Calculated properties

crystal  space group  system  method  remark  result  lab value
triclinic CsRb₂K₃TeS₂Se₃  P1  -  vdW-DF3-opt1  -  theoretical band gap 0.7 eV  -
AlB2-type HfB₂  P6/mmm  -  WC  -  frequency of the lowest Γ-point optical mode (negative values denote imaginary frequencies) 446.5 1/cm  -
cubic Au₂AgZn  Fm3̄m  at 16 GPa  r2SCAN meta-GGA  -  frequency of the lowest Γ-point optical mode (negative values denote imaginary frequencies) 112.2 1/cm  -
monoclinic PbB₂SO₂F₂  Cm  -  optB86b-vdW  doubtful  direction-averaged hole mass m_h (harmonic mean) 0.961 mₑ  -
trigonal ScAgTe₂  P3m1  -  DFT-LDA  -  V/N 27 Å³ per atom  -
monoclinic MgPb₂Br₅Cl  Cm  -  r2SCAN meta-GGA  without LO-TO splitting  highest-frequency Γ mode without LO–TO splitting 284 1/cm  -
tetragonal Ni₂PtMn  P4/mmm  -  HSE06 hybrid DFT  -  shear sound speed (polycrystalline) 2.420 km s⁻¹; elastic-constant Debye temperature T_D 339.6 K  -
SrO3  Aea2  at 10 GPa  DFT-LDA  -  theoretical band gap 2.2 eV  -
L10 VIr  -  +3.6% shear strain between [110] and [001]  DFT (PBEsol)  -  frequency of the lowest Γ-point optical mode (negative values denote imaginary frequencies) 168.8 1/cm  -
orthorhombic NiSi  Pmmn  +1.5% shear strain between [010] and [100]  BEEF-vdW  -  frequency of the lowest Γ-point optical mode (negative values denote imaginary frequencies) 172.7 1/cm  -
hexagonal PdWP₂  P6₃/mmc  -  r2SCAN meta-GGA  -  V/N 15 Å³ per atom  -
Ti3N4  R-3m  -  BEEF-vdW  -  G_Hill 44.28 GPa; polycrystalline Young's modulus (Hill) 124.0 GPa; elastic constant C11 364.0 GPa; elastic constant C12 181.0 GPa; elastic constant C13 142.1 GPa; elastic constant C33 249.6 GPa  -
hexagonal YNi₃Cu₂  P6/mmm  -  r2SCAN+rVV10  -  V/N 13 Å³ per atom  -
orthorhombic Ti₃Ru  Immm  -1% biaxial strain in the (001) plane  DFT-LDA  -  mean density of states in a window of roughly ±0.2 eV centred on E_F 1.138 states/eV per atom; average electron speed at the Fermi level 2.669 10⁵ m/s  -
trigonal LaYCN₂O₂  P3m1  at 5 GPa  HSE06 hybrid DFT  -  frequency of the lowest Γ-point optical mode (negative values denote imaginary frequencies) 106.5 1/cm  -
tetragonal Al₅P₂Sb₃  I4̄m2  -  optB86b-vdW  -  theoretical direct band gap 0.719 eV  -
orthorhombic WRh₃Al₄  Pmmm  -  HSE06 hybrid DFT  -  bulk elastic modulus 211 GPa  -
ZrNbWPd  Immm  -1% uniaxial strain along [010]  HSEsol  -  mean density of states in a window of roughly ±0.2 eV centred on E_F 0.559 states/eV per atom; E(ε) − E(0) 0.960 meV atom⁻¹; applied uniaxial stress (σ > 0 for tension) -1.794 GPa  -
BaPb3Se4  Cmmm  on the lattice of SrPb3Se4  DFT (PBEsol)  -  theoretical band gap 0.6 eV  -
rhombohedral Rb₄HgP₂  R3̄m  -  DFT (PBEsol)  doubtful  ε_s 9  -
WGe2  I4/mmm  +2% biaxial strain in the (001) plane, other dimensions held  r2SCAN+rVV10  -  mean density of states in a window of roughly ±0.2 eV centred on E_F 0.190 states/eV per atom; average electron speed at the Fermi level 4.387 10⁵ m/s; E(ε) − E(0) 17.22 meV atom⁻¹; average in-plane stress (σ_xx + σ_yy)/2 (tensile > 0) 8.833 GPa  -
Al4SiC4  P63mc  +1% uniaxial strain along [1-100]  PBE0  -  theoretical direct band gap 3.343 eV; E(ε) − E(0) 1.167 meV atom⁻¹; applied uniaxial stress (σ > 0 for tension) 3.357 GPa  unstrained Al4SiC4 (hexagonal wurtzite-type Al4SiC4, P63mc): smallest direct gap 3.2 eV (phase modulated spectroscopic ellipsometry)
cubic Ni₂PbO₄  Fd3̄m  -  v2-sregTM  -  mean density of states in a window of roughly ±0.4 eV centred on E_F 0.285 states/eV per atom; degree of spin polarisation around E_F 50.55 %; highest spin magnetic moment among all atomic sites 1.567 μ_B  -
trigonal Na₂Ga₂S₃Se  P3m1  at 3 GPa  HISS  -  theoretical band gap 0.0 eV  -
rhombohedral Mg₂Pb₅Se₂Te₅  R3m  -  DFT (PBEsol)  -  ΔE_f -0.4 eV atom⁻¹  -
rutile HfO₂  -  -  PET-OMat-S (machine-learned potential)  -  direction-averaged lattice contribution to the thermal conductivity at 300 K 21.65 W/m·K; lattice thermal conductivity κ_⊥ (normal to c) at 300 K 18.53 W/m·K; κ_L along the c axis at 300 K 27.89 W/m·K; lattice thermal conductivity (κ_xx + κ_yy + κ_zz)/3 at 300 K with one isotope per element 21.77 W/m·K  HfO2 (monoclinic, P21/c): thermal conductivity 1.14 W/(m K), thermal conductivity 1.67 W/(m K) (311 K); HfO2 (phase not stated): thermal conductivity 1.1 W/(m K) (298 K)
rhombohedral Ga₃AlPAs₃  R3m  +1.2% biaxial strain in the (11-20) plane  PET-OMAD-S (machine-learned potential)  without LO-TO splitting  highest-frequency Γ mode without LO–TO splitting 361 1/cm  -
orthorhombic MgWO₄  Cmcm  -  r2SCAN meta-GGA  doubtful  m_e* 4.80 mₑ  -
orthorhombic Bi₂Se₂Te  Immm  -  DFT-LDA  -  V/N 32 Å³ per atom  Bi2Se2Te (R-3m): volume 29.43 Å³/atom (diffraction)
chalcopyrite ZnGeAs₂  I4̄2d  -  HSE06 hybrid DFT  -  ΔE_f -0.2 eV atom⁻¹  formation enthalpy -73.2 kJ/mol
orthorhombic BaCu₃O₄  Cmmm  -  EV93  -  total magnetic moment per atom 0.1 Bohr magnetons per atom  -
cubic Ba₂LaBiO₆  Fm3̄m  -  WC  -  V/N 17 Å³ per atom  -